r2SCAN+D3(BJ)-ATM predicts that KNaTeBr2Cl4 (C2) has an average volume per atom of 32 Å3/atom. rVV10 gives ZrTeH2 (R-3m) an average volume per atom of 15 Å3/atom. r2SCAN+D3(BJ) predicts that 1T-silicon ditelluride (+2% uniaxial strain along [11-20]) has a lowest zone-center optical phonon frequency (negative if imaginary) of 80.93 cm⁻¹. DFT (PBEsol) gives Ti3GaN (P4/mbm) a c33 of 243.6 GPa, a c44 of 41.45 GPa, a Voigt-Reuss-Hill Poisson ratio ν_VRH of 0.344, a longitudinal wave velocity of the polycrystalline aggregate of 6.805 km s⁻¹, a S-wave velocity of the polycrystalline material of 3.320 km s⁻¹ and a θ_D^el of 467.7 K. HSE06+D3(BJ) gives Sr4AgAs (P2/m) (remark: without LO-TO splitting) a maximum zone-center phonon frequency (no LO-TO splitting) of 156 cm⁻¹. DFT (PBEsol) gives WRh2 (Cmcm) an average volume per atom of 14 Å3/atom. DFT (PBEsol) gives Ga2Al3N5 (I4/mmm) a lowest zone-center optical phonon frequency (negative if imaginary) of 144.6 cm⁻¹, an average lattice thermal conductivity at 300 K of 23.58 W m⁻¹ K⁻¹, an in-plane (⊥ c) lattice thermal conductivity at 300 K of 25.89 W m⁻¹ K⁻¹ and an average lattice thermal conductivity of the isotopically pure crystal at 300 K of 23.71 W m⁻¹ K⁻¹. r2SCAN meta-GGA predicts that WNb4 (P-1) has an average DOS within approximately ±0.4 eV of the Fermi level of 1.141 states/eV per atom. MGGAC gives BaCoS2O8 (C2/m) a magnetization M of 0.2 μ_B/atom. r2SCANh gives BiRhI6 (C2) (-2.25% uniaxial strain along [100]) a theoretical minimum direct energy gap of 2.030 eV. DFT (PBEsol) predicts that Gd3ScO (Pm-3m) (at 6 GPa) (remark: not the ground state) has a lowest zone-center optical phonon frequency (negative if imaginary) of 101.2 cm⁻¹. PET-OMAD-S (machine-learned potential) predicts that wurtzite zinc selenide (at 3 GPa) has an average volume per atom of 21 Å3/atom. In the lab, ZnSe (P63mc) at ambient pressure shows a volume of 22.39 Å³/atom (diffraction).